MnO₇TeV₂ in P1̄ by PBEsol+DMFT at 600 K, paramagnetic -> maximum instantaneous local moment along a single axis (DMFT) 4.81 Bohr magnetons, largest PM-state long-lived site magnetic moment along one axis calculated with DMFT 4.79 Bohr magnetons, paramagnetic DFT+DMFT gap 1.14 eV
Br₂Ni₅O₁₂Se₄ in P1̄ by PBEsol+DMFT at 600 K, paramagnetic -> maximum instantaneous local moment along a single axis (DMFT) 1.92 Bohr magnetons, largest PM-state long-lived site magnetic moment along one axis calculated with DMFT 1.89 Bohr magnetons, paramagnetic DFT+DMFT gap 4.5 eV
Ni₂O₄Si spinel by PBEsol+DMFT at 600 K, paramagnetic -> maximum instantaneous local moment along a single axis (DMFT) 1.91 Bohr magnetons, largest PM-state long-lived site magnetic moment along one axis calculated with DMFT 1.88 Bohr magnetons, paramagnetic DFT+DMFT gap 5.55 eV
pyroxene CaCoGe₂O₆ by PBEsol+DMFT at 600 K, paramagnetic -> maximum instantaneous local moment along a single axis (DMFT) 2.90 Bohr magnetons, largest PM-state long-lived site magnetic moment along one axis calculated with DMFT 2.88 Bohr magnetons, paramagnetic DFT+DMFT gap 2.58 eV
Pb3Fe2F12 in P-1 by PBEsol+DMFT at 600 K, paramagnetic -> maximum instantaneous local moment along a single axis (DMFT) 4.82 Bohr magnetons, largest PM-state long-lived site magnetic moment along one axis calculated with DMFT 4.80 Bohr magnetons, paramagnetic DFT+DMFT gap 4.58 eV
manganese nitride (Mn₄N₃) in I4/mmm by PBEsol+DMFT at 600 K, paramagnetic -> maximum instantaneous local moment along a single axis (DMFT) 4.17 Bohr magnetons, largest PM-state long-lived site magnetic moment along one axis calculated with DMFT 4.04 Bohr magnetons, DMFT gap in the paramagnetic phase 0.0 eV
Sr3Mn2O7 in I4/mmm by PBEsol+DMFT at 600 K, paramagnetic -> maximum instantaneous local moment along a single axis (DMFT) 3.14 Bohr magnetons, largest PM-state long-lived site magnetic moment along one axis calculated with DMFT 2.93 Bohr magnetons, DMFT gap in the paramagnetic phase 1.1 eV
orthorhombic CuO₂Sr by r2SCAN+DMFT at 600 K, paramagnetic -> maximum instantaneous local moment along a single axis (DMFT) 0.92 Bohr magnetons, largest PM-state long-lived site magnetic moment along one axis calculated with DMFT 0.80 Bohr magnetons
RbMnF₄·H₂O in C2/c by PBEsol+DMFT at 600 K, paramagnetic -> maximum instantaneous local moment along a single axis (DMFT) 3.97 Bohr magnetons, largest PM-state long-lived site magnetic moment along one axis calculated with DMFT 3.92 Bohr magnetons, paramagnetic DFT+DMFT gap 2.32 eV
rubidium chromium sulfide (RbCr₃S₅) in C2/m by r2SCAN+DMFT at 600 K with a fixed double counting, paramagnetic -> maximum instantaneous local moment along a single axis (DMFT) 3.27 Bohr magnetons, largest PM-state long-lived site magnetic moment along one axis calculated with DMFT 3.00 Bohr magnetons
fresnoite-type Cs₂O₈V₃ by PBEsol+DMFT at 600 K, paramagnetic -> maximum instantaneous local moment along a single axis (DMFT) 1.62 Bohr magnetons, largest PM-state long-lived site magnetic moment along one axis calculated with DMFT 0.96 Bohr magnetons, paramagnetic DFT+DMFT gap 1.06 eV
strontium vanadium oxide (SrV₃O₇) in Pmmn by PBEsol+DMFT at 600 K, paramagnetic -> maximum instantaneous local moment along a single axis (DMFT) 1.60 Bohr magnetons, largest PM-state long-lived site magnetic moment along one axis calculated with DMFT 1.02 Bohr magnetons, paramagnetic DFT+DMFT gap 1.24 eV
fresnoite-type K₂O₈V₃ by PBEsol+DMFT at 600 K, paramagnetic -> maximum instantaneous local moment along a single axis (DMFT) 1.62 Bohr magnetons, largest PM-state long-lived site magnetic moment along one axis calculated with DMFT 0.95 Bohr magnetons, paramagnetic DFT+DMFT gap 1.05 eV; vs experimental value: optical gap 0.5 eV (in the basal plane, ab-plane reflectance with Kramers-Kronig analysis)
η-Mn₃N₂ by PBEsol+DMFT at 600 K, paramagnetic -> maximum instantaneous local moment along a single axis (DMFT) 4.28 Bohr magnetons, largest PM-state long-lived site magnetic moment along one axis calculated with DMFT 4.17 Bohr magnetons, DMFT gap in the paramagnetic phase 0.0 eV
barium iron niobium oxide (Ba₄FeNbO₈) in P2₁/c by PBEsol+DMFT at 600 K, paramagnetic -> maximum instantaneous local moment along a single axis (DMFT) 4.67 Bohr magnetons, largest PM-state long-lived site magnetic moment along one axis calculated with DMFT 4.64 Bohr magnetons, paramagnetic DFT+DMFT gap 2.42 eV
Sr4NdMn5O15 in C2/m by PBEsol+DMFT at 600 K, paramagnetic (remark: 4f moments left out; 4f levels left out) -> maximum instantaneous local moment along a single axis (DMFT) 3.38 Bohr magnetons, largest PM-state long-lived site magnetic moment along one axis calculated with DMFT 3.18 Bohr magnetons, DMFT gap in the paramagnetic phase 0.0 eV
Ca4Ti3O10 in Pbca by r2SCAN+DMFT at 600 K, paramagnetic -> maximum instantaneous local moment along a single axis (DMFT) 1.14 Bohr magnetons, largest PM-state long-lived site magnetic moment along one axis calculated with DMFT 0.03 Bohr magnetons
Ca₈CoO₂₈Si₈Zn₃ in P4̄ by PBEsol+DMFT at 600 K, paramagnetic -> maximum instantaneous local moment along a single axis (DMFT) 2.89 Bohr magnetons, largest PM-state long-lived site magnetic moment along one axis calculated with DMFT 2.86 Bohr magnetons, paramagnetic DFT+DMFT gap 3.39 eV
barium vanadium oxide (BaV₃O₈) in P2₁/m by PBEsol+DMFT at 600 K, paramagnetic -> maximum instantaneous local moment along a single axis (DMFT) 1.60 Bohr magnetons, largest PM-state long-lived site magnetic moment along one axis calculated with DMFT 0.95 Bohr magnetons, paramagnetic DFT+DMFT gap 0.93 eV
Bi4Ti3O12 in Cc by PBEsol+DMFT at 600 K, paramagnetic -> maximum instantaneous local moment along a single axis (DMFT) 1.19 Bohr magnetons, largest PM-state long-lived site magnetic moment along one axis calculated with DMFT 0.04 Bohr magnetons
AsBiMnO₅ in P1̄ by PBEsol+DMFT at 600 K, paramagnetic -> maximum instantaneous local moment along a single axis (DMFT) 4.87 Bohr magnetons, largest PM-state long-lived site magnetic moment along one axis calculated with DMFT 4.85 Bohr magnetons, paramagnetic DFT+DMFT gap 3.42 eV
MgCdFe4O8 in F-43m by PBEsol+DMFT at 600 K, paramagnetic -> maximum instantaneous local moment along a single axis (DMFT) 4.75 Bohr magnetons, largest PM-state long-lived site magnetic moment along one axis calculated with DMFT 4.72 Bohr magnetons, paramagnetic DFT+DMFT gap 4.2 eV
gadolinium nickel oxide (Gd₂NiO₄) in I4/mmm by r2SCAN+DMFT at 600 K, paramagnetic -> maximum instantaneous local moment along a single axis (DMFT) 1.87 Bohr magnetons, largest PM-state long-lived site magnetic moment along one axis calculated with DMFT 1.82 Bohr magnetons
4H-SrMnO3 in P63/mmc by PBEsol+DMFT at 600 K, paramagnetic -> maximum instantaneous local moment along a single axis (DMFT) 3.12 Bohr magnetons, largest PM-state long-lived site magnetic moment along one axis calculated with DMFT 2.90 Bohr magnetons, paramagnetic DFT+DMFT gap 1.97 eV; vs experimental value: SrMnO3 (4H hexagonal perovskite, P63/mmc): band gap 2.5 eV (film, UV-Vis transmission)